Calculated properties

Within r2SCAN meta-GGA, cubic Pb<sub>2</sub>CaMoO<sub>6</sub> (space group Fm-3m, #225) (remark: doubtful) is found to have a hole effective mass m<sub>h</sub>* harmonically averaged over directions of 1.924 mₑ. Within PBE+D3(BJ), trigonal SnSSe (space group P3m1, #156) is found to have a cell volume per atom of 23.9 Å3/atom. Experiment gives HfO2 (phase not stated) a formation enthalpy of -1113.7 kJ/mol. ferroelectric orthorhombic hafnium oxide was studied in revPBE, where its ΔE<sub>f</sub> equals -3.36 eV atom⁻¹. Experimentally, Nb2CrSe4 (C2/m) has a volume of 19.17 Å³/atom (diffraction). Within GFN1-xTB (tight binding), monoclinic Nb<sub>2</sub>CrSe<sub>4</sub> (space group C2/m, #12) is found to have a cell volume per atom of 17.1 Å3/atom. Within HSE06@PBE, tetragonal Ba<sub>2</sub>ZrHfO<sub>6</sub> (space group P4/mmm, #123) (starting from the P4/mmm structure) is found to have a calculated E<sub>g</sub>^dir of 5.335 eV. TaNbP2 (space group P-6) was studied in GGA-PBEsol, where its ΔE<sub>f</sub> equals -0.46 eV atom⁻¹. Within GGA-PBEsol, rhombohedral ScGaAl<sub>2</sub>O<sub>6</sub> (space group R3, #146) (uniaxially strained by +0.5% along [0001]) is found to have an a-axis length of 4.974 Å, a c-axis lattice parameter of 13.31 Å, a mass density of 4.623 g cm⁻³, a nearest-neighbor distance averaged over all atoms of 1.901 Å, a shortest bond length from Ga to its first coordination sphere of 1.949 Å and a maximum distance from Ga to its first-shell neighbors of 2.078 Å. Within GGA-PBE, an isolated sheet of germanium selenide (GeSe) is found to have an ionization potential of 4.53 eV. Within GGA-PBE, orthorhombic HfSi<sub>3</sub>O<sub>8</sub> (space group Cmmm, #65) is found to have a conduction-band effective mass of 0.71 mₑ. cubic Sn<sub>3</sub>Sb<sub>4</sub> (space group Fd-3m, #227) (pressure: 3 GPa) was studied in SevenNet-l3i5 (machine-learned potential), where its cell volume per atom equals 33.3 Å3/atom. HfTaGe2 (space group P4/mmm) was studied in GGA-PBEsol (remark: without LO-TO splitting), where its highest optical phonon frequency at Γ equals 260 1/cm. orthorhombic MgCoO<sub>2</sub> (space group Pmn2<sub>1</sub>, #31) (+2% biaxial strain in (010), no Poisson relaxation) was studied in AM05, where its net magnetization equals 0.75 μB per atom.